Crystal	Symmetry	Method	Mean atomic volume [Å³/atom]	expt.
rhombohedral Zr2MoC2P	No. 160	r2SCAN	13.6	-
orthorhombic YRh3Zn2	No. 65	r2SCAN	16.4	-
orthorhombic ZrGeTe4	No. 36	r²SCAN+D4	30.4	volume = 29.04 Å³/atom (150 K, diffraction)
trigonal Rb2CuRhBr6	No. 164	r²SCAN+rVV10	28.1	-